Sr₄OSe₃ (R-3m)
functional: SevenNet-l3i5 (machine-learned potential)
remark: without LO-TO splitting
ω_max(Γ): 304 1/cm

SrAuSi (P6₃/mmc)
functional: DFT-PBEsol
remark: without LO-TO splitting
ω_max(Γ): 299 1/cm

ordered Sn₀.₁₂₅Ge₀.₁₂₅Si₀.₇₅ (P-42m), -1.2% biaxial strain in the (001) plane
functional: GFN1-xTB (tight binding)
remark: without LO-TO splitting
ω_max(Γ): 454 1/cm

HfTiN₂O (I4mm), -0.8% biaxial strain in the (110) plane
functional: DFT-r2SCAN
remark: without LO-TO splitting
ω_max(Γ): 831 1/cm

CN (Pnnm), +1% uniaxial strain along [010], other dimensions held
functional: DFT-PBEsol
remark: without LO-TO splitting
ω_max(Γ): 1324 1/cm
measured: unstrained CN (Pbca): highest zone-centre phonon 2340 cm⁻¹ (20 K, Raman spectroscopy)

4H-SiC (P63mc), +1.5% shear strain between [0001] and [1-100]
functional: non-SCC DFTB (tight binding)
remark: without LO-TO splitting
ω_max(Γ): 804 1/cm
measured: unstrained SiC (3C (zinc blende), F-43m): highest zone-centre phonon 797.5 cm⁻¹ (292 K, FTIR reflectance)

Hf₅TiS₆ (P-62m), +1% biaxial strain in the (0001) plane
functional: DFT-PBEsol
remark: without LO-TO splitting
ω_max(Γ): 361 1/cm

Sr₂SnPbSi (Pm)
functional: DFT-PBEsol
remark: without LO-TO splitting
ω_max(Γ): 282 1/cm

Ti₂Ni₂Ga (Cmmm)
functional: SevenNet-l3i5 (machine-learned potential)
remark: doubtful: it relaxed to a cell whose proportions differ from the given one's by over 8%; without LO-TO splitting
ω_max(Γ): 282 1/cm

wurtzite indium monophosphide (P6₃mc), +1.5% shear strain between [11-20] and [0001]
functional: PET-OMAD-S (machine-learned potential)
remark: without LO-TO splitting
ω_max(Γ): 321 1/cm
measured: InP (F-43m): highest zone-centre phonon 304 cm⁻¹ (at room temperature, by Raman scattering, on a single crystal)

Rb₂AuH₅ (I4mm), +3.6% biaxial strain in the (001) plane
functional: PBEsol+D3(BJ)
remark: without LO-TO splitting
ω_max(Γ): 2026 1/cm

Ga3Al2PAs4 (R3m), on the lattice of In3Al2PAs4
functional: PET-MAD-S 1.6 (machine-learned potential)
remark: without LO-TO splitting
ω_max(Γ): 335 1/cm

V5Pd (Cmmm), -0.75% uniaxial strain along [001]
functional: DFT-r2SCAN
remark: without LO-TO splitting
ω_max(Γ): 294 1/cm

ordered Mg₀.₂₅Zn₀.₇₅GeAs₂ (P1), on the lattice of MgZn3Si4As8
functional: DFT-r2SCAN
remark: without LO-TO splitting
ω_max(Γ): 338 1/cm

K₂TlPO₄ (I-42m)
functional: DFT-PBEsol
remark: without LO-TO splitting
ω_max(Γ): 951 1/cm

germanium disulphide (I-42d), -2.4% uniaxial strain along [110]
functional: DFT-PBEsol
remark: without LO-TO splitting
ω_max(Γ): 396 1/cm